First-principles data

Task: estimate the PET-OMAD-S (machine-learned potential) result for B2 ZnY (Pm-3m).
Answer: formation energy -0.37 eV/atom
As measured, it has a formation enthalpy of -89.79 kJ/mol (powder, 298 K, zinc vapour pressure by dew point).

Q: What does SevenNet-0 (machine-learned potential) give for La3YO6 (P3m1)?
A: The formation energy is -3.47 eV/atom.

Q: What does MACE-MPA-0 (machine-learned potential) give for Ti3HfSe8 (Cmmm)?
A: The formation energy is -0.78 eV/atom.

Task: estimate the PBE result for Co3SiP2 (Cmc21).
Answer: formation energy -0.49 eV/atom

Q: What does PET-OMat-S (machine-learned potential) give for CaMn2S3 (P-3m1)?
A: The formation energy is -1.03 eV/atom.

Task: estimate the SCAN result for SbBa3 (Fm-3m).
Answer: formation energy -0.31 eV/atom

Task: estimate the rev-vdW-DF2 result for NiBN2 (P-6m2).
Answer: formation energy 0.25 eV/atom

Task: estimate the r2SCAN result for Mg3SiSe (P3m1).
Answer: formation energy -0.42 eV/atom

Task: estimate the PBE+U result for CrCdAgF6 (P-31c).
Answer: formation energy -2.44 eV/atom

Task: estimate the r²SCAN+rVV10 result for NaP2SbSe6 (C2) (remark: doubtful: it includes the strain energy of another functional's geometry).
Answer: formation energy -0.40 eV/atom

Task: estimate the r2SCAN result for Ni2CoB3 (Cmcm).
Answer: formation energy -0.26 eV/atom

Q: What does SCAN give for AgO4I (I-42m) (remark: doubtful: it includes the strain energy of another functional's geometry)?
A: The formation energy is -0.18 eV/atom.

Task: estimate the PBEsol result for GeSb2Se4 (R-3m).
Answer: formation energy -0.07 eV/atom

Q: What does r2SCAN give for Sn3Si5 (R3m) (remark: doubtful: it includes the strain energy of another functional's geometry)?
A: The formation energy is 0.15 eV/atom.

Q: What does MACE-MPA-0 (machine-learned potential) give for Nb3TaAs2Sb2 (Cm)?
A: The formation energy is -0.34 eV/atom.

Task: estimate the PBEsol result for InAlO3 (R3c).
Answer: formation energy -2.36 eV/atom

Task: estimate the PBE+U result for IrVSr2O6 (C2/m).
Answer: formation energy -2.46 eV/atom

Q: What does PBEsol give for NiIrSi2 (Pmn21)?
A: The formation energy is -0.68 eV/atom.

Q: What does PBE give for TiLa2PbO6 (R-3)?
A: The formation energy is -2.79 eV/atom.

Task: estimate the PBEsol result for ZrHfCs2Br6 (P-3m1).
Answer: formation energy -1.51 eV/atom

Task: estimate the PBE result for lutetium orthophosphate (P6222) (remark: doubtful: it includes the strain energy of another functional's geometry).
Answer: formation energy -2.86 eV/atom
When LuPO4 (I41/amd) is measured, the formation enthalpy is -3.378 eV/atom (powder, 298.15 K, oxide-melt solution calorimetry).

Task: estimate the PBE+rVV10L result for InGa2P3 (C222) (remark: doubtful: it includes the strain energy of another functional's geometry).
Answer: formation energy -0.32 eV/atom

Q: What does rSCAN give for SnPb2S4 (Ama2) (remark: doubtful: it includes the strain energy of another functional's geometry)?
A: The formation energy is -0.57 eV/atom.

Q: What does PBEsol give for Fe4RbCsAs4 (C2/m) (magnetic ordering: ferromagnetic)?
A: The formation energy is -0.31 eV/atom.

Task: estimate the PBE+D3(BJ) result for Ge2SSe3 (P3m1).
Answer: formation energy -0.19 eV/atom

Q: What does PBE give for AlGa (R-3m)?
A: The formation energy is 0.04 eV/atom.

Q: What does WC give for Ti2PbBaO6 (P4/mmm)?
A: The formation energy is -3.01 eV/atom.

Task: estimate the PBEsol result for SnAgF6 (P-1).
Answer: formation energy -1.92 eV/atom

Q: What does r2SCAN give for Ni3Ti4P8 (P-4m2) (remark: doubtful: it includes the strain energy of another functional's geometry)?
A: The formation energy is -0.85 eV/atom.

Task: estimate the PBEsol result for Sn4Ag3Au (C2/m).
Answer: formation energy -0.01 eV/atom

Q: What does PBE give for cobalt digermanide (Cmce)?
A: The formation energy is -0.08 eV/atom.

Q: What does PBE give for MnZr3 (P4/mmm)?
A: The formation energy is -0.01 eV/atom.